First-principles data

MgZn3O4 [Pc] | r²SCAN | unit-cell parameter a: 6.119 Å | lattice parameter b: 5.622 Å | lattice constant c: 6.136 Å | calculated density: 4.982 g/cm³ | ⟨d_NN⟩: 1.966 Å | conventional unit cell angle β: 116.1 degrees
rhombohedral Al₆MoO₁₂ [R3̄], +2.25% shear strain between [11-20] and [1-100] | PET-MAD-S 1.6 (machine-learned potential) | strain energy: 1.840 meV atom⁻¹ | τ_shear: 2.905 GPa
cubic V₄GaS₈, -0.8% biaxial strain in the (110) plane | GGA-PBEsol | net spin moment: 0.34 μB per atom; vs expt.: unstrained V4GaS8 (F-43m): saturation moment per atom = 0.062 μB
trigonal AgCu [P3m1] | LDA | density of states N(E) averaged over approximately E_F ± 0.2 eV: 0.273 states/eV per atom | mean magnitude of the group velocity on the Fermi surface: 11.60 10⁵ m/s
tetragonal ordered Ge₀.₂₅Si₀.₇₅ [P4̄m2], +2% biaxial strain in the (100) plane | GW (G₀W₀@PBE) | calculated E_g^dir: 0.934 eV
monoclinic ordered Sn₀.₅Si₀.₅Se₂ [C2] | GGA-PBEsol | harmonic mean of the directional hole effective masses: 0.942 mₑ
trigonal Al₃P₂As [P3m1], -2.4% biaxial strain in the (0001) plane | PET-OMAD-S (machine-learned potential) | volume: 20.5 Å^3/atom
monoclinic LaCuSTe [P2₁/c] | CHGNet 0.3.0 (machine-learned potential) | volume: 23.9 Å^3/atom; vs expt.: volume = 23.46 Å³/atom (153 K, diffraction)
tetragonal Fe₂CoCu [I4/mmm] | GGA-PBEsol | density of states N(E) averaged over approximately E_F ± 0.4 eV: 0.819 states/eV per atom | spin polarisation in the vicinity of the Fermi level: -33.60 % | largest on-site spin moment: 2.582 Bohr magnetons | ΔE vs. Pmmm order: -13.34 meV atom⁻¹
orthorhombic Ba₂TiSnO₆ [Pmm2], -0.75% biaxial strain in the (001) plane | MACE-MPA-0 (machine-learned potential) | strain energy: 1.408 meV atom⁻¹ | average in-plane stress (tensile positive): -2.185 GPa
tetragonal ZrO₂ (zirconium(IV) oxide) [P4₂/nmc], +2% uniaxial strain along [110] | GLLB-SC | calculated E_g^dir: 7.086 eV; vs expt.: ZrO2 (tetragonal, P42/nmc): smallest direct gap = 5.87 eV (film, nanostructure, 5 nm layers in Al2O3 nanolaminate, Al2O3 absorption subtracted, optical transmission and reflection)
cubic PdSb₂ (palladium diantimonide) [Pa3̄] | GGA-PBEsol | unit-cell parameter a: 6.461 Å | calculated density: 8.616 g/cm³ | ⟨d_NN⟩: 2.674 Å | shortest bond length from Pd to its first coordination sphere: 2.674 Å | longest Pd bond length in the first coordination shell: 2.674 Å; vs expt.: a = 6.459 Å (pyrite), density = 8.625 g/cm³ (pyrite, 298 K)
tetragonal Cs₂AgBiCl₆ (caesium silver bismuth chloride) [P4/mmm] | GGA-PBEsol | volume: 31.4 Å^3/atom; vs expt.: Cs2AgBiCl6 (Fm-3m): volume = 31.43 Å³/atom (293 K, diffraction)
monoclinic ordered ZnGe₀.₅Si₀.₅N₂ [P2₁], -3% biaxial strain in the (001) plane | GGA-PBEsol | strain energy: 23.59 meV atom⁻¹ | average in-plane stress (tensile positive): -11.56 GPa
tetragonal ordered AlAs₀.₅P₀.₅ [P4̄m2], +1.5% uniaxial strain along [001] | LDA | volume: 21.3 Å^3/atom
tetragonal Ti₂MnRu [P4/mmm] | SevenNet-l3i5 (machine-learned potential) | formation enthalpy: -0.56 eV per atom
In2Ga2AlSb5 [R3m] | LDA | calculated electronic band gap: 0.00 eV
LuPtNiSi2 [I4mm] | revPBE (remark: without LO-TO splitting) | maximum zone-center phonon frequency (no LO-TO splitting): 354 cm⁻¹
monoclinic Ba₂CdO₃ [C2/c], on the lattice of Ba2ZnO3 | GGA-PBEsol | calculated electronic band gap: 2.31 eV
tetragonal ordered Sn₀.₅Ge₀.₂₅Si₀.₂₅O₂ [I4̄], +1.6% biaxial strain in the (110) plane, other dimensions held | revTPSS | m_e*: 0.19 mₑ
Sb2STe2, sheet, -0.75% biaxial strain in its plane | LDA | strain energy: 0.961 meV atom⁻¹ | average in-plane stress σ_2D (+ tensile, − compressive): -0.682 N/m
tetragonal Ni₂Si (dinickel silicide) [I4/mmm] | GGA-PBEsol | calculated density: 6.660 g/cm³ | ⟨d_NN⟩: 2.278 Å | unit-cell parameter a: 3.623 Å | lattice constant c: 5.526 Å | average Ni-site bond length (10 nearest neighbors): 2.489 Å; vs expt.: Ni2Si (orthorhombic, Pnma): density = 7.4 g/cm³ (298 K)
hexagonal ordered Ba₀.₅Sr₀.₅MnO₃ [P6̄m2] | LDA (remark: not the ground state) | largest on-site spin moment: 2.551 Bohr magnetons
rhombohedral Zr₂CSi [R3̄m] | GGA-PBEsol | formation enthalpy: -0.79 eV per atom
CdHgAsI [R3m], +2.25% biaxial strain in the (11-20) plane | GGA-PBEsol | strain energy: 4.358 meV atom⁻¹ | average in-plane stress (tensile positive): 0.955 GPa
Sc2Ga2AlN5 [I-4m2] | GGA-PBEsol | unit-cell parameter a: 3.260 Å | lattice constant c: 23.12 Å | calculated density: 4.410 g/cm³ | ⟨d_NN⟩: 1.976 Å
tetragonal GdB₂C₂ [P4/mbm] | GGA-PBE | density of states N(E) averaged over approximately E_F ± 0.2 eV: 0.225 states/eV per atom | spin polarisation in the vicinity of the Fermi level: -19.74 % | largest on-site spin moment: 6.739 Bohr magnetons
hexagonal InAlO₃ [P6₃/mmc] | PBEsol0 | calculated electronic band gap: 4.64 eV
strontiofluorite (strontium difluoride), -1% biaxial strain in the (110) plane | GW (G₀W₀@PBE) | calculated electronic band gap: 10.21 eV
Ru5Pt3Ni2 [P2/m], on the lattice of Fe5Pt3Ni2 | GGA-PBE | density of states N(E) averaged over approximately E_F ± 0.2 eV: 1.160 states/eV per atom
monoclinic ordered Mg₀.₅Cd₀.₅ZnSiO₄ [C2], -1.5% biaxial strain in the (010) plane | PBE0@PBE | calculated electronic band gap: 5.14 eV
cubic perovskite BaMoO₃, +3% biaxial strain in the (110) plane | MACE-MPA-0 (machine-learned potential) (remark: without LO-TO splitting) | maximum zone-center phonon frequency (no LO-TO splitting): 430 cm⁻¹